PbHg₂SeTe₂ (#44) by DFT (r2SCAN) -> electron effective mass 0.22 mₑ
SnGe3S2Se2 (Pm), +2.4% biaxial strain in the (001) plane by rVV10 -> strain energy Es 6.760 meV/atom, mean in-plane stress (negative in compression) 1.714 GPa
fcc Sn by PET-OMat-S (machine-learned potential) -> arithmetic mean of the Voigt and Reuss shear moduli 7.54 GPa, modulus of elasticity (Hill average) 21.47 GPa, elastic modulus C11 51.66 GPa, elastic modulus C12 43.89 GPa, elastic modulus C44 11.73 GPa [observed: Sn (I41/amd): shear modulus 20.8 GPa; Sn (body-centred tetragonal, I41/amd): Young's modulus 55 GPa]
Li2PdIn (F-43m), on the lattice of Li2PdAl by DFT (PBE) -> density of states at the Fermi energy 0.342 states/eV per atom, average electron speed at the Fermi level 9.419 10⁵ m/s
LiI (#186), (0001)-plane biaxial strain: -1.2% by PET-OMat-S (machine-learned potential) -> atomic volume 32.9 Å3/atom [observed: unstrained LiI (Fm-3m): volume 27.00 Å³/atom (diffraction)]
ZrAg₅Sn₂ (#25) by DFT (r2SCAN) -> N(E) within ~0.2 eV of EF 0.426 states/eV per atom
CoNiSnS4 (Cm) by DFT (PBEsol) -> cell length a 11.59 Å, lattice constant b 3.524 Å, lattice parameter c 6.242 Å, calculated density 4.877 g cm⁻³, average nearest-neighbor distance ⟨dNN⟩ 2.236 Å, β (conventional cell) 103.0 deg
Ge₂InGa₃S₈ (#21) by DFT (PBE) -> calculated density 4.322 g cm⁻³, average nearest-neighbor distance ⟨dNN⟩ 2.463 Å, cell length a 7.453 Å, lattice constant b 10.02 Å, lattice parameter c 7.468 Å, In-site bond length averaged over the 6 nearest neighbours 2.649 Å
MoO2 (Fm-3m) by rev-vdW-DF2 -> formation energy -1.87 eV/atom [observed: MoO2 (P21/c): formation enthalpy -139.5 kcal/mol (298 K)]
YZnGaO₄ (#160) by SevenNet-0 (machine-learned potential) -> elastic modulus C44 61.23 GPa, Poisson's ratio (Voigt–Reuss–Hill average) 0.345, polycrystalline P-wave velocity 6.356 km/s, aggregate shear-wave velocity VS 3.095 km/s, θD from the mean sound velocity 443.0 K
Ag₃CuSn₂ (#71) by DFT (PBE) -> atomic volume 20.5 Å3/atom
MnRhAg₂ (#225), pressurized to 3 GPa by DFT (PBE) -> Ag-site bond length averaged over the 8 nearest neighbours 2.744 Å
NbW (#221) by DFT (PBE) -> atomic volume 16.9 Å3/atom
rhombohedral LiNbO₃ (#161), +0.8% axial strain in the [0001] direction by PET-OMat-S+D3(BJ) (machine-learned potential) -> strain energy Es 0.396 meV/atom, uniaxial tensile stress (negative in compression) 1.484 GPa
YBaCuFeO₅ (#99), -1.5% biaxial strain parallel to (001), zero out-of-plane strain by DFT (PBE) -> N(E) within ~0.2 eV of EF 0.206 states/eV per atom, largest on-site spin moment 3.250 μB, strain energy Es 8.185 meV/atom
CoNiAl (#107), +1.5% axial strain in the [110] direction by DFT (PBE) -> atomic volume 11.7 Å3/atom